{"compound": "(10-14) Fe4Rh3 surface", "space_group": "R-3m", "method": "DFT-r2SCAN", "surface energy per unit area [J/m^2]": 2.26}
{"compound": "Al2Si2O7", "space_group": "C2/c", "method": "DFT-r2SCAN", "ρ [g cm⁻³]": 3.19, "energy above the lowest-energy combination of other phases [meV atom⁻¹]": 8, "cohesive energy [eV per atom]": 6.46, "experiment": "Al2Si2O7 (metakaolinite): density 2.6 g/cm³ (298 K)"}
{"compound": "Bi2SeS2", "space_group": "Pnma", "method": "DFT-HSE06", "calculated energy band gap [eV]": 1.81}
{"compound": "(231) Co4Al surface", "space_group": "I4/m", "method": "DFT-r2SCAN", "surface energy per unit area [J/m^2]": 2.34}
{"compound": "BiSb15Br48", "space_group": "Cm", "method": "HSE06+D3", "calculated band-gap energy (incl. SOC) [eV]": 3.33, "ρ [g cm⁻³]": 4.77, "energy above the lowest-energy combination of other phases [meV atom⁻¹]": 10}
{"compound": "Mg2Ge3O8", "space_group": "C2/m", "method": "r2SCAN+rVV10", "ρ [g cm⁻³]": 4.91, "energy above the lowest-energy combination of other phases [meV atom⁻¹]": 39, "cohesive energy [eV per atom]": 5.22}
{"compound": "MnZr7Mo8O32", "space_group": "P1", "method": "DFT-HSE06", "remark": "the magnetic order is undecided", "magnetic moment per atom [μB per atom]": 0.19}
{"compound": "(131) monoclinic Nb6C5 surface", "method": "DFT-r2SCAN", "remark": "on (131), N next to Nb, H to C", "energy of dissociatively adsorbed NH3 with adjacent fragments, using the r²SCAN functional [eV]": -0.19}
{"compound": "(11-24) ZrPdZn surface", "space_group": "P63/mmc", "method": "DFT-r2SCAN", "E_vac − EF [eV]": 3.95}
{"compound": "yttrium orthovanadate", "space_group": "I41/amd", "method": "r2SCAN+rVV10", "depth of the electron polaron state below the conduction band minimum [eV]": 1.21, "EST (electron) [eV]": 0.35, "depth of the small electron polaron state localised on vanadium [eV]": 1.21}
{"compound": "Sc4GaS2", "space_group": "Cmcm", "method": "DFT-r2SCAN", "magnetic moment per atom [μB per atom]": 0.00}
{"compound": "2H delafossite silver aluminate", "method": "DD-r2SCANH with spin-orbit coupling", "calculated energy band gap [eV]": 3.40, "experiment": "AgAlO2 (β, cristobalite type): band gap 2.83 eV"}
{"compound": "(11-22) Nb2ReMn3 surface", "space_group": "P63/mmc", "method": "DFT-r2SCAN", "E_vac − EF [eV]": 4.08}
{"compound": "(111) Li2AuGe surface", "space_group": "F-43m", "method": "r2SCAN+rVV10", "surface energy per unit area [J/m^2]": 0.76}
{"compound": "BiInO2", "space_group": "P63/mmc", "method": "DFT-r2SCAN", "elongation of the equilibrium morphology": 1.2, "particle flatness (Wulff model)": 1, "surface area fraction of the dominant form on the equilibrium crystal shape [%]": 39, "weighted surface energy of the Wulff shape [J/m^2]": 0.78, "E_f of a 5 nm nanoparticle [eV per atom]": -1.254, "sphericity Ψ of the equilibrium particle shape": 0.94}
{"compound": "Sm2O2Te", "space_group": "I4/mmm", "method": "derived from HSE06, and from the study of self-trapping (r2SCAN, with the carrier's self-interaction removed), with any spin-orbit correction", "remark": "4f levels left out", "calculated band gap (including any spin-orbit correction) minus the self-trapped hole level depth [eV]": 1.38}
{"compound": "Sc3MoO6", "space_group": "Ia-3", "method": "r2SCAN+U", "enthalpy of formation [eV per atom]": -3.45}
{"compound": "ZrTiN2", "space_group": "R-3m", "system": "(10-14) surface", "method": "DFT-r2SCAN", "surface energy per unit area [J/m^2]": 1.50}
{"compound": "Sn3GeTe4", "space_group": "R3m", "system": "H interstitial defect (H_{i})", "method": "r2SCAN+rVV10, against HSE06's band edges", "deepest defect level measured from the nearest band edge [eV]": 0.14, "depth of the donor charge transition level from the CBM [eV]": 0.19, "acceptor charge transition level referenced to the VBM [eV]": 0.14, "formation energy of H_i⁺ at the VBM [eV]": 1.36}
{"compound": "ε-indium monoselenide", "method": "r2SCAN+rVV10", "volume [A^3/atom]": 29.4}
{"compound": "Sr2FeTaO6", "space_group": "C2/m", "method": "r2SCAN+rVV10", "volume [A^3/atom]": 12.4, "experiment": "Sr2FeTaO6 (P21/c): volume 12.57 Å³/atom (diffraction)"}
{"compound": "K3BP2", "space_group": "C2/c", "method": "DFT-HSE06", "calculated minimum vertical gap between the valence and conduction bands [eV]": 2.59}
{"compound": "(001) lithium calcium germanate surface", "space_group": "I-42m", "method": "DFT-r2SCAN", "semilocal IP [eV]": 5.34, "depth of the conduction band minimum below the vacuum level in semilocal DFT [eV]": 0.26}
{"compound": "Mg5TeSe4", "space_group": "I-4m2", "method": "DFT-r2SCAN", "volume [A^3/atom]": 27.7}